Calculated properties

Task: estimate the HSE result for BiSF (P6$_3$mc).
Answer: theoretical band-gap energy 2.37 eV

Task: estimate the DFT-LDA result for Y$_4$Te$_3$Se$_4$ (C2/m) (remark: doubtful).
Answer: average electron effective mass 0.40 m_e

Q: What does GW (G0W0@HSE06) give for wolframite-type TaGaO$_4$ (P2/c)?
A: The theoretical E$_g$^dir is 6.003 eV.

Q: What does rSCAN give for TiSiC$_2$ (R3m)?
A: The hole effective mass (harmonic mean over directions) is 1.368 m_e.

Q: What does vdW-DF-cx give for Ni$_2$Nb (Immm) (under biaxial strain of +1.2% in the (001) plane) (remark: doubtful: the differences between the cells may be largely numerical noise or rounding)?
A: The lowest zone-center optical phonon frequency (negative if imaginary) is 162.7 1/cm.

Task: estimate the PET-OMat-S (machine-learned potential) result for MgTiAuZn (F-43m) (on the lattice of MgZrAuZn) (remark: without LO-TO splitting).
Answer: highest-frequency Γ mode without LO–TO splitting 219 1/cm

Q: What does rVV10 give for Zr$_3$S$_5$Te (P3m1) (remark: without LO-TO splitting)?
A: The highest-frequency Γ mode without LO–TO splitting is 323 1/cm.

Q: What does MS0 give for IrPS (P2$_1$3) (+1.2% [001] uniaxial strain)?
A: The strain energy is 2.919 meV/atom and the uniaxial stress σ (positive in tension) is 5.377 GPa.

Task: estimate the GGA-PBEsol result for Bi$_4$O$_7$ (P-1) ((001) plane strained biaxially by +2%, remaining dimensions unchanged).
Answer: strain energy 6.795 meV/atom and mean in-plane normal stress in the tension-positive convention 3.207 GPa

Task: estimate the MACE-MPA-0 (machine-learned potential) result for GaY$_4$Si$_3$ (Cm).
Answer: Voigt–Reuss–Hill shear modulus 56.54 GPa, Hill-averaged Young's modulus 135.7 GPa, Voigt-Reuss-Hill Poisson ratio ν$_{VRH}$ 0.200, longitudinal sound velocity v$_l$ (polycrystalline) 5.634 km s⁻¹, speed of sound (shear waves, polycrystal) 3.451 km s⁻¹ and Debye temperature from elastic constants 403.1 K

Q: What does GGA-PBEsol give for CdMgS$_2$ (P4/mmm)?
A: The average volume per atom is 18.7 Å³ per atom.

Q: What does PET-OMat-S (machine-learned potential) give for LaCaNaF$_6$ (P3) (under biaxial strain of -3% in the (0001) plane)?
A: The average volume per atom is 13.3 Å³ per atom.

Q: What does MACE-MPA-0 (machine-learned potential) give for Ag$_2$CuSbTe$_4$ (Cmmm)?
A: The incompressibility is 51 GPa.

Task: estimate the GGA-PBEsol result for Zn$_3$CdS$_4$ (Amm2) ((001) plane strained biaxially by +1.6%, remaining dimensions unchanged).
Answer: strain energy 4.966 meV/atom and mean in-plane normal stress in the tension-positive convention 2.344 GPa

Q: What does vdW-DF2 give for RuMoHf$_2$ (P4/mmm)?
A: The density of states N(E) averaged over approximately E$_F$ ± 0.2 eV is 1.155 states/eV per atom and the average Fermi velocity is 3.983 10⁵ m/s.

Task: estimate the HSE03 result for Fe$_2$CaS$_4$ (I4/m).
Answer: incompressibility 17 GPa

Task: estimate the r²SCAN result for Pt$_5$Ru (Cmmm).
Answer: formation energy per atom 0.02 eV/atom

Task: estimate the GGA-PBEsol result for Ga3AlN2P2 (P3m1) (remark: without LO-TO splitting).
Answer: highest-frequency Γ mode without LO–TO splitting 666 1/cm

Q: What does PET-OMat-S (machine-learned potential) give for IrLaGe (P4/nmm)?
A: The formation energy per atom is -0.80 eV/atom.

Task: estimate the r²SCAN result for InAl$_3$N$_4$ (P-43m).
Answer: highest Γ-point phonon frequency of the simulation cell 701.6 1/cm and enthalpy of mixing ΔH$_{mix}$ from the F-43m end members AlN and InN 59.28 meV/atom

Task: estimate the GGA-PBEsol result for Ti4W5 (P-3m1).
Answer: lowest zone-center optical phonon frequency (negative if imaginary) 79.06 1/cm

Q: What does r²SCAN give for AlCuNiTi (F-43m) (under biaxial strain of +0.5% in the (001) plane)?
A: The lowest zone-center optical phonon frequency (negative if imaginary) is 131.3 1/cm.

Experiment gives BP (F-43m) a volume of 11.68 Å³/atom (diffraction).
Task: estimate the GFN1-xTB (tight binding) result for BP (P-6m2).
Answer: average volume per atom 15.9 Å³ per atom

Q: What does CHGNet 0.3.0 (machine-learned potential) give for RuTi$_5$ (Cmmm) (uniaxial strain ∥ [100]: +3%, transverse dimensions constant) (remark: doubtful: it relaxed to a cell whose proportions differ from the given one's by over 8%)?
A: The strain energy is 6.212 meV/atom and the uniaxial stress σ (positive in tension) is 4.054 GPa.